First-principles data

crystal; symmetry; system; lab value; theory; remark; volume [Å³/atom]
TaNS; R-3m; -; -; rev-vdW-DF2; -; 15.5
Ba2BeN2; I4/mmm; -; -; AM05; -; 20.0
Al2Ni3Ca; P6/mmm; -; -; PET-OMat-S (machine-learned potential); -; 15.1
TaNbN2; Pmma; -; -; DFT-HSE06; -; 10.5
NiMoSi; Imma; -; -; SOGGA; -; 12.0
rhombohedral InSe; -; -; -; r²SCAN+D3(BJ); -; 29.6
AlNiGe; F-43m; -; -; optPBE-vdW; -; 15.2
WY6O12; R-3; -1.2% uniaxial strain along [0001]; unstrained WY6O12 (R-3): volume = 13.45 Å³/atom (diffraction); DFT-HSE06; -; 13.4
Al2Ag6Ca3Sr; R3m; -; -; N12; -; 21.9
rock-salt LaO; -; +1.5% biaxial strain in the (001) plane; -; CHGNet 0.3.0 (machine-learned potential); -; 17.5
Ga6ZrMg; P4/mmm; -; -; MACE-MPA-0 (machine-learned potential); -; 17.8
TiZrHf2S8; Pm; -; -; r²SCAN+D3(BJ); -; 21.9
Zn4Ca2SiGe3; Amm2; -; -; DFT-PBEsol; doubtful: it relaxed to a cell whose proportions differ from the given one's by over 8%; 18.5
rock-salt GaN; -; -; GaN (P63mc): volume = 11.52 Å³/atom (diffraction); MS2; -; 9.5
PbCdTe2; Pmc21; -; -; PET-OMat-S (machine-learned potential); -; 41.2
AlCu2Ca; R-3m; -; -; DFT-PBEsol; -; 18.8
SbSO; I4/mmm; -; -; SOGGA; -; 16.8
RuO2; Pa-3; -; RuO2 (P42/mnm): volume = 10.45 Å³/atom (diffraction); DFT-PBEsol; -; 9.3
Zn2AgCu2Ca; P-3m1; -; -; DFT-r2SCAN; -; 17.3
Al2PdPtZr2; P-6m2; -; -; mBEEF; -; 16.9
GaPdPtMg; Pmmm; -; -; DFT-r2SCAN; -; 14.9
Ag3Ru3MoTa; P-6m2; -; -; rev-vdW-DF2; -; 15.3
CaScTaIr2; I-4m2; -; -; PET-MAD-S 1.6 (machine-learned potential); -; 21.0
Sn2SrBa3S8; C2; -; -; rev-vdW-DF2; -; 30.0